SnCuO2 [P4mm], atomically thin sheet, 1-layer by r²SCAN => calculated bandgap energy 0.0 eV
Mg2BeCd2Te5 [R3m] by PET-OMat-S (machine-learned potential) => lowest q = 0 optical phonon frequency ν_opt (minus sign if imaginary) 21.35 cm⁻¹
Hf2S2SeTe [Pm] by r²SCAN => calculated bandgap energy 0.2 eV
SnGeSeTe [Pm], atomically thin sheet, 2 monolayers by r2SCAN+rVV10 (remark: doubtful) => cleavage energy Ecl 0.5 J/m^2
Ga3AlAs4 [R3m], (11-20) surface, 10.0 Å film by HSE06+D3(BJ)-ATM => VBM depth below vacuum 5.5 eV
NaYSeS [Cm] by GGA-PBEsol => calculated bandgap energy 1.9 eV
InGaZnO4 [R3m] by LDA+U => atomic volume 11 Å³/atom
alpha-Sc(0001) surface, d_slab = 10.3 Å by GGA-PBE => mean NN distance 3.151 Å, film thickness measured between the outermost atomic centers 7.612 Å, minimum interatomic distance 3.151 Å
ScAl2InO6 [R3], neutral indium-on-scandium antisite, pure-element reservoirs, 40-atom supercell by RPBE (remark: doubtful: it includes the strain energy of another functional's geometry) => energy of formation 5.1 eV
Ni2GeSi [Pmc2_1] by GGA-PBEsol => lattice parameter a 3.387 Å, b-axis lattice constant 5.641 Å, c 5.223 Å, density 7.258 g/cm3, mean NN distance 2.292 Å, minimum interatomic distance 2.268 Å
face-centered cubic Ru(111) surface, d_slab = 13.2 Å by GGA-PBE => E_surf 2.4 J/m^2
ThRhSi3 [I4mm], neutral thorium self-interstitial, 25-atom supercell by GGA-PBEsol => mean density of states in a window of roughly ±0.4 eV centred on EF 0.419 states/eV per atom
AgSi4(100) surface [Fmmm], d_slab = 9.8 Å by GGA-PBEsol (remark: doubtful) => electronic density of states at the Fermi level N(EF) 0.282 states/eV per atom
Au3Cu [P4/mmm], zinc replacing gold (site 1 of 2), (001)-oriented, in-plane biaxial strain of +1.5%, 1 of 24 sites doped by GGA-PBE => lattice parameter a 4.106 Å, c 3.977 Å, ⟨dNN⟩ (dopant site, 12-fold coordination) 2.837 Å, change in average atomic volume -0.641 %
AlGa2As3 [I-4m2] by GFN1-xTB (tight binding) => Voigt–Reuss–Hill shear modulus 27.89 GPa, Hill Young's modulus EH 72.23 GPa, elastic stiffness coefficient c11 100.0 GPa, elastic stiffness coefficient c12 30.37 GPa, elastic stiffness coefficient c13 45.86 GPa, elastic stiffness coefficient c33 83.85 GPa
In4Al3GaS2Se6 [P3m1] by PBE+D3(BJ) => density 4.605 g/cm3, mean NN distance 2.528 Å, lattice parameter a 3.826 Å, c 32.64 Å, average distance from Ga to its 4 nearest neighbors 2.523 Å, average distance from Al to its 4 nearest neighbors 2.477 Å
CoPd [R-3m] by r2SCAN+rVV10 => mean density of states in a window of roughly ±0.2 eV centred on EF 1.089 states/eV per atom, ⟨vF⟩ 3.641 10⁵ m/s, spin polarisation near the Fermi level -75.59 %, maximum atom-resolved spin moment 2.115 μB; vs measured: CoPd (alloy, Fm-3m): ordered moment = 2 μB (for Co, neutron diffuse scattering)
TiTaSi4 [F222] by r²SCAN => mean density of states in a window of roughly ±0.2 eV centred on EF 0.242 states/eV per atom
HfPdSi(010) surface [Pnma], d_slab = 5.8 Å by GGA-PBE => mean NN distance 2.553 Å, film thickness measured between the outermost atomic centers 4.076 Å, minimum interatomic distance 2.391 Å
rock-salt InP [Fm-3m], neutral missing indium atom, supercell size: 32 atoms, chemical potential limit: In-rich by PBE+D3(BJ) (remark: doubtful: it includes the strain energy of another functional's geometry) => energy of formation 2.3 eV
ScPO4(100) surface [I-4], d_slab = 5.7 Å by PBE0 => VBM depth below vacuum 9.4 eV
2H delafossite CuGaO2(10-10) surface, d_slab = 5.1 Å by B3LYP+D4 => E_vac − E_CBM 3.3 eV
γ-KNO3 by HSE06@PBE => calculated widest band gap in the vicinity of the Fermi level 5.165 eV, calculated HOMO-LUMO energy gap ΔEHL 5.165 eV
GaInAsSb(11-20) surface [R3m], d_slab = 4.4 Å by GGA-PBE => VBM depth below vacuum 5.0 eV
Ti2SnSiO8 [I-4m2] by PBE+U => atomic volume 11 Å³/atom
IrPd3(10-10) surface [P-3m1], d_slab = 7.0 Å by GGA-PBEsol (remark: doubtful: it includes the strain energy of another functional's geometry) => E_surf 1.9 J/m^2
Na3MnCPO7 [P2_1/m] by GGA-PBEsol => formation energy per atom -1.9 eV per atom
NbO [Pm-3m], (110) surface, 6.9 Å film by DFT-LDA => calculated bandgap energy 0.0 eV; vs measured: bulk NbO (NaCl type, Pm-3m): band gap = 0 eV (a metal, no gap)
Ba2Ca2Li3MgZn4 [Pm] by SevenNet-0 (machine-learned potential) => bulk modulus B0 21 GPa
In2MoO6 [P-31m], neutral missing oxygen atom, pure-element reservoirs, 27-atom supercell by GGA-PBE (remark: doubtful: it includes the strain energy of another functional's geometry) => energy of formation 2.5 eV
In2SeS [P-3m1], atomically thin sheet, 2 monolayers by HSE06@PBE => E_vac − E_CBM 4.3 eV
Ti2SiGe(010) surface [P-6m2], d_slab = 3.5 Å by GGA-PBEsol => E_surf 1.6 J/m^2